Calculated properties

| compound | symmetry | case | lab value | functional | volume [Å³ per atom] |
|---|---|---|---|---|---|
| orthorhombic Ti2N2O | Cmc21, #36 | - | - | DFT (r2SCAN) | 16.4 |
| orthorhombic ruthenium diselenide (RuSe2) | Pnnm, #58 | - | RuSe2 (Pa-3): volume 17.42 Å³/atom (diffraction) | PET-MAD-S 1.6 (machine-learned potential) | 18.4 |
| monoclinic Sn2PbSi5 | Pm, #6 | - | - | DFT-PBE | 26.3 |
| Ge3Si | P-6m2 | - | - | DFT (r2SCAN) | 22.1 |
| B2 CdAu | - | - | volume 18.30 Å³/atom (diffraction) | DFT-PBE | 19.4 |
| cubic Na4MgFe3F12 | Im-3m, #229 | - | - | PBE+U | 13.6 |
| ilmenite nickel titanate | - | +1.2% [1-100] uniaxial strain | unstrained NiTiO3 (R-3): volume 10.08 Å³/atom (diffraction) | PET-OMat-S (machine-learned potential) | 10.4 |
| orthorhombic HfTaGeO6 | Imm2, #44 | external pressure of 15 GPa | - | DFT (r2SCAN) | 9.7 |
| cubic magnesium metastannate (MgSnO3) | Pm-3m, #221 | external pressure of 10 GPa | - | DFT-PBEsol | 12.0 |
| orthorhombic CaPb2Zr3O9 | Amm2, #38 | +1% [010] uniaxial strain | - | DFT-PBEsol | 14.4 |
| cinnabar-type mercuric oxide | - | - | HgO (Imm2): volume 16.13 Å³/atom (diffraction) | DFT (LDA) | 14.3 |
| tetragonal AlSi2NbO8 | I-4m2, #119 | - | - | DFT-PBE | 9.9 |